orthorhombic GeCu2O4 in #70
functional: DFT-r2SCAN
calculated largest spacing between adjacent energy levels near the Fermi level: 0.927 eV
calculated energy gap between occupied and unoccupied states: 0.927 eV

chalcopyrite AlCuTe2, Sn substitutional on Te, 1 in 16
functional: SCAN
calculated largest spacing between adjacent energy levels near the Fermi level: 0.927 eV
calculated energy gap between occupied and unoccupied states: 0.000 eV
observed: undoped AlCuTe2 (chalcopyrite, I-42d): band gap = 2.06 eV (300 K)

rhombohedral AlLuB2O6 in #148, Zn substitutional on Al, 1 in 4
functional: DFT-HSE06
calculated largest spacing between adjacent energy levels near the Fermi level: 6.810 eV
calculated energy gap between occupied and unoccupied states: 0.000 eV
net spin magnetic moment per cell: 1 μ_B
largest atomic spin magnetic moment: 0.093 μ_B

Al8NP7 in P-4m2, neutral N vacancy, 64-atom cell
functional: DFT (LDA)
calculated largest spacing between adjacent energy levels near the Fermi level: 1.044 eV
calculated energy gap between occupied and unoccupied states: 0.000 eV

rhombohedral Cs4SSe in #166
functional: DFT-PBEsol
calculated largest spacing between adjacent energy levels near the Fermi level: 1.925 eV
calculated energy gap between occupied and unoccupied states: 1.925 eV

trigonal LiRbTeCl6 in #149, neutral Kr at an interstitial site, 27-atom cell
functional: DFT-HSE06
calculated largest spacing between adjacent energy levels near the Fermi level: 3.660 eV
calculated energy gap between occupied and unoccupied states: 3.660 eV

Sc3In3Ga2N8 in Cm, neutral Ga-on-In antisite (site 3 of 3), 48-atom cell
functional: evGW@r²SCAN
calculated largest spacing between adjacent energy levels near the Fermi level: 2.193 eV
calculated energy gap between occupied and unoccupied states: 2.193 eV

tetragonal AlGa2BN4 in #111, Ge substitutional on B, 1 in 4
functional: r²SCAN+SOC
calculated largest spacing between adjacent energy levels near the Fermi level: 2.934 eV
calculated energy gap between occupied and unoccupied states: 0.000 eV

rhombohedral SnAl2CdO6 in #146
functional: GAM
calculated largest spacing between adjacent energy levels near the Fermi level: 2.503 eV
calculated energy gap between occupied and unoccupied states: 2.503 eV

orthorhombic Ga3InAsSb3 in #25
functional: DFT-HSE06
calculated largest spacing between adjacent energy levels near the Fermi level: 0.350 eV
calculated energy gap between occupied and unoccupied states: 0.350 eV

monoclinic TaAlCa2O6 in #14, S substitutional on O (site 1 of 3), 1 in 24
functional: DFT-HSE06
calculated largest spacing between adjacent energy levels near the Fermi level: 4.876 eV
calculated energy gap between occupied and unoccupied states: 4.876 eV

monoclinic Mn3Ni2O8 in #12, Sb substitutional on Ni, 1 in 8
functional: DFT-HSE06
remark: doubtful
calculated largest spacing between adjacent energy levels near the Fermi level: 1.142 eV

K3YCl6 in R-3
functional: DFT-HSE06
calculated largest spacing between adjacent energy levels near the Fermi level: 6.685 eV
calculated energy gap between occupied and unoccupied states: 6.685 eV

pinchite (Hg5O4Cl2)
functional: PBE0-1/3
calculated largest spacing between adjacent energy levels near the Fermi level: 2.805 eV
calculated energy gap between occupied and unoccupied states: 2.805 eV

rhombohedral Zn2Hg2Cd3S7 in #160, P substitutional on S (next to 3 Cd and 1 Hg), 3.57% P
functional: DFT-HSE06
remark: doubtful
calculated largest spacing between adjacent energy levels near the Fermi level: 1.125 eV

trigonal Zn3CdS2Te2 in #156, neutral vacancy on the Zn sublattice (next to 4 Te), 32-atom cell
functional: r²SCAN+SOC
calculated largest spacing between adjacent energy levels near the Fermi level: 0.594 eV
calculated energy gap between occupied and unoccupied states: 0.000 eV

Pb4Sn2SeTe5 in P3m1
functional: r²SCAN+rVV10
calculated largest spacing between adjacent energy levels near the Fermi level: 0.624 eV
calculated energy gap between occupied and unoccupied states: 0.624 eV

Sr4HfCoO8 in Cmmm, neutral O vacancy (next to 1 Co), 28-atom cell
functional: HISS
remark: doubtful
calculated largest spacing between adjacent energy levels near the Fermi level: 2.777 eV

rhombohedral Bi6O8S in #148
functional: DFT-r2SCAN
calculated largest spacing between adjacent energy levels near the Fermi level: 2.387 eV
calculated energy gap between occupied and unoccupied states: 2.387 eV

chalcopyrite GaAgTe2, Fe substitutional on Ag, 1 in 8
functional: r²SCANh
calculated largest spacing between adjacent energy levels near the Fermi level: 0.753 eV
calculated energy gap between occupied and unoccupied states: 0.753 eV
net spin magnetic moment per cell: 3 μ_B
largest atomic spin magnetic moment: 2.951 μ_B
observed: undoped GaAgTe2 (I-42d): band gap = 1.32 eV

ScCuHfSe4 in Imma, Co substituting for Cu, 1 in 4
functional: DFT-HSE06
remark: doubtful: the moment doesn't fit the electron count, so bands are partly filled on this k-mesh
calculated largest spacing between adjacent energy levels near the Fermi level: 0.452 eV
calculated energy gap between occupied and unoccupied states: 0.000 eV
net spin magnetic moment per cell: 2.5 μ_B
largest atomic spin magnetic moment: 2.549 μ_B

MgGeAs2 in I-42d, B substituting for Ge, 1 in 8
functional: DFT-HSE06
calculated largest spacing between adjacent energy levels near the Fermi level: 1.559 eV
calculated energy gap between occupied and unoccupied states: 0.000 eV

trigonal Al4Ga2P3As3 in #156
functional: DFT-HSE06
calculated largest spacing between adjacent energy levels near the Fermi level: 1.933 eV
calculated energy gap between occupied and unoccupied states: 1.933 eV

hexagonal TiZnO3, Sb substitutional on Zn, 1 in 8
functional: DFT-HSE06
calculated largest spacing between adjacent energy levels near the Fermi level: 2.294 eV
calculated energy gap between occupied and unoccupied states: 0.000 eV
net spin magnetic moment per cell: 1 μ_B
largest atomic spin magnetic moment: 0.129 μ_B
observed: undoped TiZnO3 (R-3): band gap = 3.1 eV